DFT results

With DFT (r2SCAN), we obtain for tetragonal Ga5LuNd2O12 [I41/acd, #142] an average volume per atom of 12.0 Å^3/atom.
With r2SCAN+rVV10, we obtain for monoclinic Cu2HgSeSiTe3 [Cm, #8] an average volume per atom of 26.2 Å^3/atom.
Calculations on claudetite (As2O3) [P21/c, #14] with r2SCAN+rVV10 yield an average volume per atom of 15.3 Å^3/atom. In experiments on it, the volume is 16.34 Å³/atom (298 K, diffraction).
With DFT (r2SCAN), we obtain for trigonal Mg2NiO3 [P-3m1, #164] an average volume per atom of 9.2 Å^3/atom.
Calculations on triclinic Bi4Ge2Pb5Te13 [P1, #1] with r2SCAN+rVV10 yield an average volume per atom of 34.2 Å^3/atom.
Calculations on tetragonal InN [P42/mnm, #136] with DFT (r2SCAN) yield an average volume per atom of 16.3 Å^3/atom. In experiments on InN (P63mc), the volume is 15.39 Å³/atom (diffraction).
With HSEsol, we obtain for CsLuHgTe3 [Cmcm] an average volume per atom of 35.7 Å^3/atom.
Calculations on rhombohedral N4Sc3Zr [R-3m, #166] with DFT (r2SCAN) yield an average volume per atom of 11.5 Å^3/atom.
With DFT (r2SCAN), we obtain for hexagonal Be15LiPd2 [P-6m2, #187] an average volume per atom of 9.1 Å^3/atom.
With HSEsol, we obtain for InGaF6 [Fm-3m] an average volume per atom of 15.1 Å^3/atom.
Calculations on InPSe2S2 [P1] with r2SCAN+rVV10 yield an average volume per atom of 25.9 Å^3/atom.
With DFT (r2SCAN), we obtain for rhombohedral GeN4Si2 [R-3, #148] an average volume per atom of 11.0 Å^3/atom.
With DFT (r2SCAN), we obtain for perovskite FeO3Sr an average volume per atom of 11.2 Å^3/atom.
Calculations on monoclinic AsGe2S2 [C2/m, #12] with vdW-DF-cx yield an average volume per atom of 21.8 Å^3/atom.
With DFT (r2SCAN), we obtain for tetragonal AlAs2RbZn [I-4m2, #119] an average volume per atom of 24.8 Å^3/atom.
With DFT (r2SCAN), we obtain for cubic PtSe [Pm-3m, #221] an average volume per atom of 19.9 Å^3/atom.
Calculations on tetragonal BeRaS4Si [I-4, #82] with DFT (r2SCAN) yield an average volume per atom of 23.4 Å^3/atom.
With DFT (r2SCAN), we obtain for monoclinic B12Cr2MoNd3 [C2/m, #12] an average volume per atom of 10.8 Å^3/atom.
Calculations on C54 TiSi2 [Fddd] with DFT (r2SCAN) yield an average volume per atom of 14.0 Å^3/atom. Experimentally, it has a volume of 14.14 Å³/atom (diffraction).
Calculations on ZnInNS [Pmn21] with r2SCAN+rVV10 yield an average volume per atom of 17.2 Å^3/atom.
With DFT (r2SCAN), we obtain for monoclinic Ca2CrHf4O24Si3V2 [C2, #5] an average volume per atom of 15.0 Å^3/atom.
With r2SCAN+rVV10, we obtain for monoclinic GeS4Tl2 [P21/c, #14] an average volume per atom of 26.7 Å^3/atom.
Calculations on CaGaTiN3 [Cc] with hybrid DFT (HSE06) yield an average volume per atom of 13.4 Å^3/atom.
Calculations on monoclinic Co2La3NbO9 [P21/c, #14] with r2SCAN+U yield an average volume per atom of 12.8 Å^3/atom.
Calculations on hexagonal NbS2Tl2 [P63/mmc, #194] with vdW-DF-cx yield an average volume per atom of 22.9 Å^3/atom.
Calculations on trigonal B6Be12Si [P3m1, #156] with DFT (r2SCAN) yield an average volume per atom of 7.9 Å^3/atom.
Calculations on Sc4GaGe3O4 [P-42m] with DFT (r2SCAN) yield an average volume per atom of 15.7 Å^3/atom.
Calculations on orthorhombic NOTa [Pca21, #29] with rev-vdW-DF2 yield an average volume per atom of 10.5 Å^3/atom. Experiment gives NOTa (P21/c) a volume of 10.66 Å³/atom (diffraction).
Calculations on monoclinic AlBaO6TiY [Cm, #8] with HSEsol yield an average volume per atom of 11.1 Å^3/atom.
With DFT (r2SCAN), we obtain for Sc2GaSi [Amm2] an average volume per atom of 19.0 Å^3/atom.
Calculations on Ce3Be3Al2O12 [Ia-3d] with DFT (r2SCAN) yield an average volume per atom of 10.3 Å^3/atom.
With r2SCAN+rVV10, we obtain for tetragonal Ta3W2 [I4/mmm, #139] an average volume per atom of 16.9 Å^3/atom.